Calculated properties

compound & symmetry & method & result & lab value \\
\hline
CaZn2N2 & P-3m1 & HSE & calculated minimum vertical gap between the valence and conduction bands 1.86 eV; density ρ 5.36 g/cm3; energy above the convex hull of competing phases -52 meV per atom & band gap 1.92 eV (trigonal, isostructural to CaMg2N2, ceramic, 300 K, photoluminescence) \\
Th2ZrPt3Sn3 & Imm2 & HSE & calculated minimum vertical gap between the valence and conduction bands 1.21 eV & - \\
LuAlO3 & Imma & HSE & calculated minimum vertical gap between the valence and conduction bands 6.25 eV & - \\
Rb2Zn3SiP4 & C222 & HSE & calculated minimum vertical gap between the valence and conduction bands 1.41 eV & - \\
BaAgP & P63/mmc & HSE & calculated minimum vertical gap between the valence and conduction bands 1.10 eV & - \\
KMgNiF7 & Imma & r²SCAN & calculated minimum vertical gap between the valence and conduction bands 1.99 eV & - \\
spinel Fe2GeO4 & - & r2SCAN+U & calculated minimum vertical gap between the valence and conduction bands 1.67 eV & optical gap 2.3 eV (spinel, single crystal, approximate, optical absorption edge) \\
Na3YBr6 & P-31c & GGA-PBE & calculated minimum vertical gap between the valence and conduction bands 4.49 eV & - \\
NiSeS & Pc & HSE & calculated minimum vertical gap between the valence and conduction bands 1.37 eV & - \\
Li2CoSiO4 & I-4 & r2SCAN+U & calculated minimum vertical gap between the valence and conduction bands 3.87 eV & - \\
CuHg2AsSe4 & Cm & HSE & calculated minimum vertical gap between the valence and conduction bands 1.69 eV; calculated band gap including spin-orbit coupling 1.43 eV & - \\
InTaO4 & P21212 & r²SCAN & calculated minimum vertical gap between the valence and conduction bands 3.48 eV & - \\
Li2SiTeO6 & C2 & HSE & calculated minimum vertical gap between the valence and conduction bands 5.63 eV & - \\
GeCF8 & F-43m & HSE & calculated minimum vertical gap between the valence and conduction bands 8.52 eV & - \\
Be2ScF7 & Pa-3 & PBE0 & calculated minimum vertical gap between the valence and conduction bands 10.36 eV; density ρ 2.20 g/cm3; energy above the convex hull of competing phases -2 meV per atom & - \\
RbAgTe & P63/mmc & HSE & calculated minimum vertical gap between the valence and conduction bands 1.32 eV & - \\